Simulation summary

formula  space group  case  observed  theory  remark  result
Pb2HfNbO6 (lead hafnium niobium oxide)  P4/mmm  under 9 GPa  -  PBE  -  density of states at the Fermi energy 0.401 states/eV per atom
hcp manganese  -  -  -  rSCAN  doubtful  density of states at the Fermi energy 1.169 states/eV per atom; mean carrier speed at the Fermi energy 3.106 10⁵ m/s
WNbS2Te2  P3m1  -1% uniaxial strain along [11-20]  -  rev-vdW-DF2  -  density of states at the Fermi energy 0.848 states/eV per atom; elastic strain energy 0.991 meV per atom; longitudinal stress in uniaxial tension (+) or compression (−) -1.388 GPa
CdSiN2  P-6m2  with the lattice vectors of ZnSiN2  -  PBE+D3(BJ)  -  density of states at the Fermi energy 0.358 states/eV per atom
NaScBi2As2 (sodium scandium bismuth arsenide)  Pmm2  -  -  PBE  doubtful  density of states at the Fermi energy 0.427 states/eV per atom
fluorite-type nickel disilicide  -  (111) plane strained biaxially by -1.5%  -  r2SCAN  -  density of states at the Fermi energy 0.269 states/eV per atom; mean carrier speed at the Fermi energy 6.418 10⁵ m/s; elastic strain energy 6.413 meV per atom; mean biaxial stress (tension positive) -5.347 GPa
PbGe (lead germanide)  P63/mmc  under 4.5 GPa  -  r2SCAN  -  density of states at the Fermi energy 0.517 states/eV per atom
Ni  Fm-3m  -  shear modulus = 80 GPa, Young's modulus = 214 GPa (cold drawn), C11 = 250 GPa (rounded values)  r2SCAN  -  density of states at the Fermi energy 1.194 states/eV per atom; mean carrier speed at the Fermi energy 3.685 10⁵ m/s; DOS spin polarization near EF -76.87 %; Hill shear modulus 110.4 GPa; polycrystalline Young's modulus (Hill) 283.9 GPa; elastic stiffness coefficient c11 314.0 GPa
Ta2NbC3  P-3m1  at 1.5 GPa  -  PW91  -  density of states at the Fermi energy 0.288 states/eV per atom
BaSnO2S  P4/mmm  -  -  r2SCAN  -  density of states at the Fermi energy 0.068 states/eV per atom
Co-Ag compound CoAg  R-3m  under 12 GPa  -  PBEsol  -  density of states at the Fermi energy 1.104 states/eV per atom; mean carrier speed at the Fermi energy 3.465 10⁵ m/s; DOS spin polarization near EF -76.09 %; maximum local spin moment 1.818 μB
TaMoCN  P3m1  -  -  PBE  -  density of states at the Fermi energy 0.252 states/eV per atom; mean carrier speed at the Fermi energy 3.464 10⁵ m/s
niobium disulfide  -  2D form, biaxial in-plane strain ε = +3%  -  GFN1-xTB (tight binding)  -  density of states at the Fermi energy 2.179 states/eV per atom; elastic strain energy 14.68 meV per atom; mean normal membrane stress (tension positive) 2.287 N/m
rhodium  -  -  shear modulus = 153 GPa, Young's modulus = 386 GPa (fcc), C11 = 412.6 GPa (single crystal, 300 K), C12 = 194 GPa (single crystal)  r2SCAN  -  density of states at the Fermi energy 1.234 states/eV per atom; mean carrier speed at the Fermi energy 6.428 10⁵ m/s; Hill shear modulus 165.9 GPa; polycrystalline Young's modulus (Hill) 416.4 GPa; elastic stiffness coefficient c11 451.6 GPa; elastic stiffness coefficient c12 199.0 GPa
vanadium carbide  P-6m2  -  -  WC  -  density of states at the Fermi energy 1.094 states/eV per atom; mean carrier speed at the Fermi energy 2.656 10⁵ m/s
ordered Ta0.75Nb0.25C  Pm-3m  (001) plane strained biaxially by +0.8%  -  PBEsol  -  density of states at the Fermi energy 0.351 states/eV per atom